Simulation summary

At the r²SCAN level, V₂CrCo (space group P4/mmm) (remark: doubtful) shows a cell length a of 2.908 angstrom, a c of 5.719 angstrom, a calculated density of 7.304 g/cm3, a mean nearest-neighbour (NN) spacing of 2.500 angstrom and an average distance from V to its 14 nearest neighbors of 2.671 angstrom. According to GGA-PBEsol, Hf2TiCrN4 (space group I-4m2) has a DOS near E_F (about ±0.2 eV) of 0.455 states/eV per atom, a spin polarization near the Fermi level of 18.57 %, a Hill shear modulus of 156.7 GPa, an isotropic Young's modulus in the Voigt–Reuss–Hill (VRH) scheme of 393.2 GPa, a stiffness matrix element C11 of 559.6 GPa and a stiffness matrix element C12 of 116.3 GPa. At the HSE level, FePbO₃ (space group R3̄) (remark: doubtful: the run may have ended in a false, metastable or unconverged electronic or spin state) shows a largest on-site spin moment of 2.129 μ_B. As measured, FePbO3 (charge-ordered orthorhombic perovskite superstructure, Cmcm) has an ordered moment of 3.8 μB (for Fe, 2 K, neutron powder diffraction). At the HSE level, the (010) face of K₂PdS₂ (space group Cmc2₁) (22.9 Å thick film) shows a mean nearest-neighbour (NN) spacing of 2.664 angstrom, a separation of the film's two opposite outermost atomic planes of 21.97 angstrom and a shortest nearest-neighbor distance of 2.360 angstrom. According to vdW-DF2, Ba₂WO₅ (space group Pnma) has a calculated widest gap in the density of states around E_F of 2.672 eV and a calculated gap between the highest occupied and lowest unoccupied levels of 2.672 eV. Experiment gives it a band gap of 3.9 eV (powder, UV-vis diffuse reflectance). According to GGA-PBEsol, a (0001) thin film of Pt₂AuSn₄ (approximately 9 Å thick, indexed in the unit cell of the ordered structure) has a cell length a of 4.377 angstrom, a mean nearest-neighbour (NN) spacing of 2.728 angstrom and a thickness d from the bottommost to the topmost atom of 7.238 angstrom. At the GW (G0W0 from r2SCAN) level, ordered CuAl₀.₅Ga₀.₅SeTe (space group C2) shows a calculated band gap of 1.20 eV. At the LDA level, SrAg2GeS4 (space group I222) (remark: doubtful: it includes the strain energy of another functional's geometry) shows a ΔH_f of -0.80 eV atom⁻¹. At the r²SCAN level, the (100) face of RhCo₂Ni (space group I4/mmm) (7.1 Å thick film) shows a DOS near E_F (about ±0.2 eV) of 0.887 states/eV per atom, a spin polarization near the Fermi level of -66.49 % and a largest on-site spin moment of 2.168 μ_B. At the TM level, a Se_As center (site 3 of 7) in In₆GaAs₇ (space group Cm) (1 in every 21 substituted) (remark: doubtful: it includes the strain energy of another functional's geometry) shows a substitution energy of -0.21 eV. According to SCAN+rVV10, the (001) face of IrInO₄ (space group P2/c) (5.3 Å thick film) (remark: doubtful: it includes the strain energy of another functional's geometry) has a surface energy σ of 1.48 J/m2. According to HSE, a Hf_Ti center in Ti₂TaSn (space group P4₂/mmc) (1 in every 16 substituted) has a DOS near E_F (about ±0.4 eV) of 1.099 states/eV per atom. At the WC level, Ti₆O (space group Cmmm) (remark: doubtful: it includes the strain energy of another functional's geometry) shows a ΔH_f of -0.87 eV atom⁻¹. According to r2SCAN+rVV10, Hf2FeIr2CuGa2 (space group P-4m2) has a DOS near E_F (about ±0.4 eV) of 0.521 states/eV per atom, a spin polarization near the Fermi level of 2.71 % and a largest on-site spin moment of 1.629 μ_B. At the r2SCAN+rVV10 level, GaB5N6 (space group P-62m) shows a cell volume per atom of 9.5 Å3/atom. According to r2SCAN+D3(BJ), a sheet of PtSe2Br2 (space group C2/m) (3 layers) has an electron affinity χ of 5.35 eV.